Computed values

## zinc-blende SZn (F-43m, cubic)
HSE06 hybrid DFT results
calculated band gap: 3.3 eV
experimental value: band gap 3.68 eV (zinc blende, direct, bulk)

## CO2 (Pbcn), at 3 GPa
G0W0+BSE results
binding energy of the lowest direct exciton: 4.033 eV
refractive index at 589 nm with excitons: 1.509
experimental value: CO2 (cubic) at ambient pressure: refractive index 1.4 (at 589 nm, solid CO2)

## Li6PO5Br (F-43m)
HSE06 hybrid DFT results
volume: 11 Å³/atom

## C8H7BrO2 (P-1, triclinic)
HSE06+D3(BJ) results
calculated band gap: 3.4 eV

## Br2Pb2Se (R-3m, rhombohedral), uniaxially strained by -3.6% along [1-100]
DFT-LDA results
hole mass (harmonic mean over directions): 0.495 m_e

## melilite-type Ge2MnOS6Sr2, ferromagnetic order
HISS results
largest spin moment on one atom: 4.477 μB

## YBiTe (P4/nmm)
DFT (PBEsol) results
calculated band gap: 0.0 eV

## LiHS (Pmc21)
evGW0@r²SCAN results
calculated band gap: 6.3 eV

## Hf2O8Pb2Zr (C2/m, monoclinic)
r2SCAN meta-GGA results
mean distance from the Pb site to its 6 nearest neighbours: 2.667 Å

## As2Ga2NSb (P3m1, trigonal)
HSE06 hybrid DFT results
density of states within about 0.4 eV of the Fermi level: 0.222 states/eV per atom

## Ba2LaO6Ru (R-3, rhombohedral), uniaxially strained by +1.6% along [1-100]
PBEsol+DMFT results
largest lasting moment of a d shell in the paramagnet: 2.388 μB
largest instantaneous moment of a d shell: 2.699 μB

## Ag8In3Sn (R3m), +3% uniaxial strain along [0001]
r2SCAN meta-GGA results
volume: 20 Å³/atom

## ordered ZrMo1.5W0.5O8 (P1, triclinic)
DFT-LDA results
calculated band gap: 2.9 eV

## orthorhombic AgCNS (Pnnm), +2% uniaxial strain along [001]
evGW0@r²SCAN results
calculated band gap: 4.0 eV
experimental value: AgCNS (C2/c): band gap 3.4 eV (powder, nanostructure, diffuse reflectance)

## tetragonal HfO2, +1.6% strain along the [110] axis, no transverse cell relaxation
r2SCAN meta-GGA results
uniaxial stress, positive in tension: 8.073 GPa

## Ac2AlCrO6 (P4/mmm, tetragonal)
DFT (PBEsol) results
remark: not the ground state
formation energy: -3.1 eV/atom

## Al2O6Sr3 (I4/mmm, tetragonal)
DFT (PBEsol) results
calculated smallest direct gap: 2.289 eV
experimental value: Al2O6Sr3 (Pa-3): band gap 6.3 eV

## Zr4Ti2TaBi (Amm2)
DFT (PBEsol) results
bulk modulus: 112 GPa

## ordered Ag3OCl0.5Br0.5 (Cmmm, orthorhombic)
DFT (PBEsol) results
volume: 17 Å³/atom

## Mg2Cd3Se3Te2 (R3m)
HSE06 hybrid DFT results
calculated smallest direct gap: 1.249 eV

## Ag2CoO2Se2Sr2 (I4/mmm, tetragonal)
r2SCAN meta-GGA results
density of states within about 0.2 eV of the Fermi level: 0.073 states/eV per atom
spin polarisation near the Fermi level: -36.92 %
largest spin moment on one atom: 2.396 μB
experimental value: ordered moment 3.7 μB (for Co, 5 K, powder neutron diffraction)

## D019 Ni3Sn
PBEsol+DMFT results
largest lasting moment of a d shell in the paramagnet: 0.079 μB
largest instantaneous moment of a d shell: 0.982 μB
mass enhancement of the quasiparticles: 1.499

## Cd2SrTe4Y (Imma, orthorhombic), Imma-ordered, unlike-pair fraction 46%
HSE06 hybrid DFT results
remark: doubtful: the average over energy may be far from the value at the Fermi level itself, and can even change the other way
density of states within about 0.4 eV of the Fermi level: 0.326 states/eV per atom

## B4V (Immm, orthorhombic)
DFT (PBEsol) results
formation energy: -0.3 eV/atom

## ordered AgCl0.5I0.5 (P3m1, trigonal), uniaxially strained by +1.5% along [11-20]
DFT (PBEsol) results
mean transverse strain: -0.657 %

## Ag3Mn (Pm-3m, cubic), lattice fixed to that of MnPt3
revTPSS results
density of states within about 0.2 eV of the Fermi level: 0.602 states/eV per atom
mean Fermi velocity: 4.875 10⁵ m/s
spin polarisation near the Fermi level: -51.29 %
largest spin moment on one atom: 3.939 μB

## Al6Si5 (R-3c)
DFT (PBEsol) results
hole mass (harmonic mean over directions): 0.342 m_e
shear modulus (Hill average): 42.88 GPa
Young's modulus (Hill average): 109.2 GPa
elastic constant C11: 133.2 GPa
elastic constant C12: 49.95 GPa

## C3TaTi3 (Cmcm, orthorhombic)
DFT-LDA results
density of states within about 0.4 eV of the Fermi level: 0.375 states/eV per atom

## TaWS2Se2 (R3m)
r²SCAN+D3(BJ) results
density of states within about 0.2 eV of the Fermi level: 0.411 states/eV per atom

## B2O6PtSr (R-3, rhombohedral), (0001) in-plane biaxial strain of -3.6%, no out-of-plane cell relaxation
HSE06 hybrid DFT results
mean electron effective mass: 1.73 m_e

## SnCdTeSe (P4/mmm)
r2SCAN meta-GGA results
density: 6.568 g/cm³
mean distance to the nearest neighbour: 2.960 Å
lattice constant a: 4.323 Å
lattice constant c: 5.921 Å
mean distance from the Sn site to its 6 nearest neighbours: 3.025 Å

## Al8Mo (I4/mmm, tetragonal)
TASK results
density of states within about 0.2 eV of the Fermi level: 0.429 states/eV per atom